Computed values

Formula & Symmetry & Case & measured & Functional & Remark & Result \\
\hline
(110) Sc₂NbZn surface & P4/mmm & 8.7 Å film & - & HSE06 & doubtful: it includes the strain energy of another functional's geometry & surface formation energy 1.3 J m-2 \\
RuSn₂ & I4/mcm & Sr_Ru defect, 1 in 8 & - & r2SCAN+SOC & - & DOS within ~0.4 eV of E_F 0.481 states/eV per atom \\
γ′-Ni3Al & Pm-3m & Zn substituting for Ni, 1 in 24 & - & r2SCAN+rVV10 & - & substitutional energy 0.0 eV \\
anti-ThCr2Si2-type La₂BiO₂ & - & Se_O defect, 1 in 10 & - & LDA & - & substitutional energy 5.9 eV \\
Cs2Ca2PAs & P4mm & neutral Cs vacancy (next to 2 As, 4 Ca, 4 Cs and 4 P), 48-atom cell & - & r²SCAN & - & mean outward relaxation of the nearest neighbours around the defect -0.084 angstrom; maximum displacement of a host atom from its unrelaxed position 0.303 angstrom \\
Mg₄La₂PdAu & Amm2 & neutral V_Mg defect (next to 2 Au, 5 La, 4 Mg and 1 Pd), 32-atom cell & - & PBEsol & - & DOS within ~0.4 eV of E_F 0.645 states/eV per atom \\
(100) CdHgOSe surface & Pca2₁ & 16.7 Å film & - & HSE12s+SOC & doubtful: this k-mesh is coarse for a metal & CBM depth below vacuum 5.0 eV \\
orthorhombic Co₂Si & - & - & a = 4.918, b = 3.738, c = 7.109 Å (diffraction, on the paper's own axes) & r²SCAN & - & lattice parameter a 4.854 angstrom; b 3.704 angstrom; lattice parameter c 6.966 angstrom \\
L12 YPd3 & Pm-3m & - & volume 16.89 Å³/atom (diffraction) & r²SCAN & - & cell volume per atom 17 Å^3/atom \\
ordered CdSe₀.₇₅Te₀.₂₅ & P3m1 & neutral Cd_Te defect (site 1 of 2), 48-atom cell, from the pure elements & - & PBEsol & doubtful & defect formation enthalpy ΔH_f 2.7 eV \\
Ag₂Rh₂Pt₅ & Imm2 & - & - & r²SCAN & - & mass density 16.83 g/cc; avg. NN distance r_NN 2.725 angstrom; lattice parameter a 3.963 angstrom; b 8.300 angstrom; lattice parameter c 8.381 angstrom; mean separation ⟨d⟩ between rhodium and its 12 closest neighbors 2.777 angstrom \\
Mg₂PbS₃ & - & (11-20)-oriented film, about 8 Å thick (on the ordered crystal's own axes), with Sn for the outermost Pb & - & HSE03 & - & CBM depth below vacuum 3.3 eV \\